Relaxed structures from a DFT study of Mn on Al's site in AlSb (F-43m)

They can include metastable forms, forms that only their symmetry keeps from distorting, and reference structures, such as a clean host or a free molecule. Many lattices were held, and may come from another functional.

A supercell with the defect (31 Al, 1 Mn and 32 Sb atoms, charge -1, net moment 5 μB), relaxed in r2SCAN:
64
Lattice="0 12.3673 0 -12.3673 0 0 0 0 12.3673" pbc="T T T"
Al -9.273 3.087 0.028
Al -12.365 6.185 -0.001
Al -6.186 6.183 0
Al -3.087 9.282 0.03
Mn 0.001 12.362 0.002
Sb -4.635 1.546 1.545
Sb -1.541 4.622 1.54
Sb -7.726 4.652 1.55
Sb -10.827 7.748 1.544
Sb -4.642 7.716 1.543
Sb -7.738 10.817 1.537
Sb -10.804 1.557 1.56
Sb -1.564 10.813 1.567
Al -9.274 0.022 3.086
Al -12.334 3.09 3.087
Al -6.187 3.089 3.09
Al -9.285 6.195 3.087
Al -3.085 6.174 3.085
Al -6.183 9.278 3.083
Al -0.035 9.277 3.091
Al -3.096 12.345 3.092
Sb -1.54 1.544 4.623
Sb -4.636 4.635 4.636
Sb -10.823 4.652 4.648
Sb -7.728 7.731 4.635
Sb -1.551 7.718 4.649
Sb -10.824 10.82 4.623
Sb -4.648 10.82 4.65
Sb -7.726 1.544 4.651
Al -12.364 0.001 6.18
Al -6.186 -0.001 6.184
Al -9.283 3.089 6.188
Al -3.081 3.089 6.178
Al -6.181 6.184 6.183
Al -0.003 6.185 6.185
Al -9.28 9.278 6.175
Al -3.085 9.283 6.191
Sb -10.828 1.548 7.743
Sb -4.643 1.544 7.715
Sb -7.728 4.635 7.729
Sb -1.549 4.653 7.727
Sb -10.818 7.717 7.718
Sb -4.636 7.733 7.732
Sb -7.721 10.815 7.718
Sb -1.538 10.826 7.742
Al -3.088 0.028 9.276
Al -6.181 3.088 9.277
Al -0.033 3.091 9.281
Al -9.281 6.173 9.278
Al -3.086 6.196 9.285
Al -12.333 9.279 9.275
Al -6.18 9.28 9.282
Al -9.276 12.34 9.271
Sb -7.738 1.544 10.817
Sb -1.562 1.557 10.81
Sb -10.823 4.622 10.826
Sb -4.645 4.651 10.822
Sb -7.723 7.714 10.817
Sb -1.539 7.748 10.826
Sb -10.804 10.81 10.804
Sb -4.624 10.824 10.824
Al -3.092 3.088 12.34
Al -9.278 9.276 12.333
Al -6.184 0 12.363

A supercell with the defect (107 Al, 1 Mn and 108 Sb atoms, charge -1, net moment 5 μB), relaxed in r2SCAN:
216
Lattice="0 18.5509 0 -18.5509 0 0 0 0 18.5509" pbc="T T T"
Al -12.379 0 0
Al -6.171 0 0
Mn 0 0 0
Al -15.46 3.091 0.032
Al -9.275 3.091 0
Al -12.358 6.192 0
Al -6.192 6.192 -0.001
Al 0 6.172 0
Al -15.46 9.276 0
Al -9.275 9.276 0
Al -3.09 9.276 0
Al -12.358 12.359 -0.001
Al -6.192 12.359 0
Al 0 12.38 0
Al -9.275 15.461 0
Al -3.091 15.46 0.032
Sb -10.824 1.545 1.545
Sb -4.621 1.543 1.543
Sb -7.729 4.636 1.547
Sb -1.543 4.62 1.543
Sb -13.898 4.653 1.545
Sb -17.006 7.727 1.545
Sb -10.816 7.735 1.549
Sb -4.637 7.728 1.547
Sb -13.915 10.822 1.547
Sb -7.735 10.816 1.549
Sb -1.545 10.824 1.545
Sb -17.008 13.93 1.543
Sb -10.823 13.914 1.547
Sb -4.654 13.897 1.545
Sb -13.931 17.008 1.543
Sb -7.727 17.006 1.545
Sb -16.989 1.562 1.562
Sb -1.562 16.989 1.562
Al -15.46 0.032 3.091
Al -9.275 0 3.09
Al -18.519 3.091 3.091
Al -12.368 3.093 3.093
Al -6.173 3.083 3.083
Al -15.458 6.183 3.093
Al -9.274 6.182 3.092
Al -3.083 6.173 3.083
Al -12.369 9.277 3.092
Al -6.182 9.274 3.092
Al 0 9.276 3.09
Al -15.468 12.378 3.083
Al -9.277 12.369 3.092
Al -3.093 12.368 3.093
Al -12.377 15.468 3.083
Al -6.182 15.458 3.093
Al -0.032 15.46 3.091
Al -3.091 18.519 3.091
Sb -7.729 1.547 4.637
Sb -1.543 1.543 4.621
Sb -10.82 4.638 4.639
Sb -4.636 4.635 4.636
Sb -13.913 7.731 4.639
Sb -7.729 7.729 4.639
Sb -1.547 7.728 4.637
Sb -17.004 10.822 4.637
Sb -10.822 10.822 4.639
Sb -4.639 10.82 4.639
Sb -13.916 13.915 4.636
Sb -7.731 13.912 4.639
Sb -17.008 17.008 4.621
Sb -10.823 17.004 4.637
Sb -13.898 1.545 4.654
Sb -17.006 4.653 4.654
Sb -1.545 13.897 4.654
Sb -4.654 17.006 4.654
Al -12.358 0.001 6.192
Al -6.192 -0.001 6.192
Al 0 0 6.171
Al -15.458 3.093 6.182
Al -9.274 3.092 6.182
Al -3.083 3.083 6.173
Al -12.367 6.183 6.183
Al -6.181 6.181 6.181
Al 0.001 6.192 6.192
Al -15.459 9.277 6.182
Al -9.275 9.276 6.183
Al -3.092 9.274 6.182
Al -12.37 12.37 6.181
Al -6.183 12.368 6.183
Al 0 12.359 6.192
Al -15.468 15.468 6.173
Al -9.277 15.459 6.182
Al -3.093 15.458 6.182
Sb -17.006 1.545 7.727
Sb -10.816 1.548 7.735
Sb -4.637 1.547 7.729
Sb -13.913 4.638 7.731
Sb -7.729 4.638 7.729
Sb -1.547 4.636 7.729
Sb -17.003 7.735 7.735
Sb -10.821 7.73 7.73
Sb -4.639 7.729 7.729
Sb -13.913 10.822 7.729
Sb -7.73 10.821 7.73
Sb -1.549 10.816 7.735
Sb -17.004 13.914 7.729
Sb -10.822 13.912 7.729
Sb -4.639 13.912 7.731
Sb -13.915 17.004 7.729
Sb -7.735 17.002 7.735
Sb -1.545 17.006 7.727
Al -15.46 0 9.275
Al -9.275 0 9.275
Al -3.09 0 9.275
Al -12.369 3.092 9.277
Al -6.182 3.092 9.274
Al 0 3.091 9.275
Al -15.459 6.182 9.277
Al -9.275 6.183 9.275
Al -3.092 6.182 9.274
Al -12.368 9.276 9.275
Al -6.183 9.276 9.275
Al 0 9.276 9.275
Al -15.459 12.369 9.274
Al -9.275 12.368 9.275
Al -3.092 12.369 9.277
Al -12.369 15.459 9.274
Al -6.182 15.459 9.277
Al 0 15.461 9.275
Sb -13.915 1.547 10.823
Sb -7.735 1.548 10.816
Sb -1.545 1.545 10.824
Sb -17.004 4.636 10.823
Sb -10.822 4.638 10.822
Sb -4.639 4.638 10.82
Sb -13.913 7.729 10.822
Sb -7.73 7.73 10.822
Sb -1.549 7.735 10.816
Sb -17.003 10.816 10.816
Sb -10.821 10.821 10.822
Sb -4.639 10.822 10.822
Sb -13.913 13.912 10.82
Sb -7.729 13.912 10.822
Sb -1.547 13.914 10.823
Sb -17.006 17.006 10.824
Sb -10.816 17.002 10.816
Sb -4.637 17.004 10.823
Al -12.358 -0.001 12.358
Al -6.192 0.001 12.358
Al 0 0 12.379
Al -15.468 3.083 12.377
Al -9.277 3.092 12.369
Al -3.093 3.093 12.368
Al -12.37 6.181 12.37
Al -6.183 6.183 12.367
Al 0 6.192 12.358
Al -15.459 9.274 12.369
Al -9.275 9.276 12.368
Al -3.092 9.277 12.369
Al -12.367 12.368 12.367
Al -6.181 12.37 12.37
Al 0.001 12.359 12.358
Al -15.458 15.458 12.368
Al -9.274 15.459 12.369
Al -3.083 15.468 12.377
Sb -17.008 1.543 13.931
Sb -10.823 1.547 13.915
Sb -4.654 1.545 13.898
Sb -13.916 4.635 13.916
Sb -7.731 4.638 13.913
Sb -1.545 4.653 13.898
Sb -17.004 7.728 13.915
Sb -10.822 7.729 13.913
Sb -4.639 7.731 13.913
Sb -13.913 10.82 13.913
Sb -7.729 10.822 13.913
Sb -1.547 10.822 13.915
Sb -17.006 13.897 13.898
Sb -10.82 13.912 13.913
Sb -4.636 13.915 13.916
Sb -13.898 17.006 13.898
Sb -7.729 17.004 13.915
Sb -1.543 17.008 13.931
Al -9.275 0 15.46
Al -3.091 0.032 15.46
Al -12.377 3.083 15.468
Al -6.182 3.093 15.457
Al -0.032 3.091 15.46
Al -15.468 6.173 15.468
Al -9.277 6.182 15.459
Al -3.093 6.183 15.457
Al -12.369 9.274 15.459
Al -6.182 9.277 15.459
Al 0 9.276 15.46
Al -15.458 12.368 15.457
Al -9.274 12.369 15.459
Al -3.083 12.378 15.468
Al -18.519 15.46 15.46
Al -12.368 15.458 15.457
Al -6.173 15.468 15.468
Al -15.46 18.519 15.46
Sb -13.931 1.543 17.008
Sb -7.727 1.545 17.006
Sb -1.562 1.562 16.989
Sb -17.008 4.62 17.008
Sb -10.823 4.636 17.004
Sb -4.654 4.653 17.006
Sb -13.915 7.728 17.004
Sb -7.735 7.735 17.003
Sb -1.545 7.727 17.006
Sb -17.006 10.824 17.006
Sb -10.816 10.816 17.003
Sb -4.637 10.822 17.004
Sb -13.898 13.897 17.006
Sb -7.729 13.914 17.004
Sb -1.543 13.93 17.008
Sb -16.989 16.989 16.989
Sb -10.824 17.006 17.006
Sb -4.621 17.008 17.008
Al -3.091 3.091 18.519
Al -15.46 15.46 18.519

A supercell with the defect (31 Al, 1 Mn and 32 Sb atoms, charge -1, net moment 5 μB), relaxed in HSE06 with r2SCAN's correction to the forces for the k-mesh:
64
Lattice="0 12.3073 0 -12.3073 0 0 0 0 12.3073" pbc="T T T"
Al -6.154 0.001 -0.001
Al -9.229 3.078 0.026
Al -12.306 6.154 -0.001
Al -6.154 6.154 -0.001
Al -3.078 9.229 0.027
Mn -0.002 12.304 0
Sb -4.605 1.537 1.536
Sb -7.683 4.625 1.54
Sb -1.536 4.605 1.535
Sb -10.772 7.703 1.536
Sb -4.626 7.682 1.54
Sb -7.703 10.772 1.535
Sb -10.743 1.565 1.564
Sb -1.568 10.739 1.568
Al -9.231 0.028 3.076
Al -12.28 3.078 3.077
Al -6.149 3.073 3.072
Al -9.235 6.158 3.072
Al -3.071 6.15 3.071
Al -6.157 9.237 3.07
Al -0.027 9.229 3.078
Al -3.079 12.281 3.078
Sb -7.683 1.538 4.625
Sb -1.536 1.535 4.605
Sb -10.769 4.625 4.625
Sb -4.611 4.612 4.613
Sb -7.693 7.695 4.611
Sb -1.539 7.682 4.626
Sb -10.772 10.771 4.605
Sb -4.626 10.768 4.626
Al -3.071 3.071 6.15
Al -9.235 9.235 6.148
Al -6.154 0 6.154
Al 0.001 0 6.154
Al -9.234 3.073 6.156
Al -6.15 6.156 6.151
Al 0.001 6.154 6.154
Al -3.071 9.236 6.157
Sb -10.771 1.537 7.702
Sb -4.625 1.538 7.682
Sb -7.69 4.613 7.691
Sb -1.54 4.625 7.683
Sb -10.768 7.682 7.682
Sb -4.612 7.696 7.695
Sb -7.683 10.766 7.682
Sb -1.536 10.771 7.703
Al -3.077 0.028 9.23
Al -6.156 3.072 9.234
Al -0.026 3.079 9.229
Al -9.232 6.149 9.232
Al -3.071 6.158 9.236
Al -12.279 9.23 9.229
Al -6.15 9.236 9.236
Al -9.23 12.281 9.228
Sb -1.565 1.566 10.742
Sb -10.741 10.742 10.741
Sb -7.703 1.536 10.77
Sb -10.769 4.605 10.77
Sb -4.626 4.625 10.768
Sb -7.683 7.682 10.768
Sb -1.535 7.703 10.772
Sb -4.605 10.772 10.772
Al -3.077 3.078 12.278
Al -9.229 9.23 12.279

A supercell with the defect (31 Al, 1 Mn and 32 Sb atoms, charge -1, net moment 5 μB), relaxed in PBEsol with r2SCAN's correction to the forces for the k-mesh:
64
Lattice="0 12.3379 0 -12.3379 0 0 0 0 12.3379" pbc="T T T"
Al -6.169 0 0
Mn 0 0 0
Al -9.262 3.076 0.031
Al -6.169 6.169 0
Al 0 6.169 0
Al -3.076 9.262 0.031
Sb -10.809 1.529 1.529
Sb -4.612 1.538 1.538
Sb -7.705 4.633 1.543
Sb -1.538 4.611 1.538
Sb -10.8 7.726 1.538
Sb -4.634 7.704 1.543
Sb -7.727 10.8 1.538
Sb -1.529 10.809 1.529
Al -9.262 0.031 3.076
Al -12.307 3.076 3.076
Al -6.163 3.078 3.077
Al -9.26 6.175 3.077
Al -3.077 6.163 3.077
Al -6.175 9.26 3.077
Al -0.031 9.262 3.076
Al -3.076 12.307 3.076
Sb -7.705 1.543 4.634
Sb -1.538 1.538 4.612
Sb -10.795 4.633 4.634
Sb -4.623 4.623 4.623
Sb -7.715 7.715 4.623
Sb -1.543 7.704 4.634
Sb -10.8 10.8 4.612
Sb -4.634 10.795 4.634
Al -6.169 0 6.169
Al 0 0 6.169
Al -9.26 3.078 6.175
Al -3.077 3.078 6.163
Al -6.169 6.169 6.169
Al 0 6.169 6.169
Al -9.26 9.26 6.163
Al -3.077 9.26 6.175
Sb -10.8 1.538 7.727
Sb -4.634 1.543 7.705
Sb -7.715 4.623 7.715
Sb -1.543 4.633 7.705
Sb -10.795 7.704 7.705
Sb -4.623 7.715 7.715
Sb -7.705 10.795 7.705
Sb -1.538 10.8 7.727
Al -3.076 0.031 9.262
Al -6.175 3.078 9.26
Al -0.031 3.076 9.262
Al -9.26 6.163 9.26
Al -3.077 6.175 9.26
Al -12.307 9.262 9.262
Al -6.163 9.26 9.26
Al -9.262 12.307 9.262
Sb -7.727 1.538 10.8
Sb -1.529 1.529 10.809
Sb -10.8 4.611 10.8
Sb -4.634 4.633 10.795
Sb -7.705 7.704 10.795
Sb -1.538 7.726 10.8
Sb -10.809 10.809 10.809
Sb -4.612 10.8 10.8
Al -3.076 3.076 12.307
Al -9.262 9.262 12.307
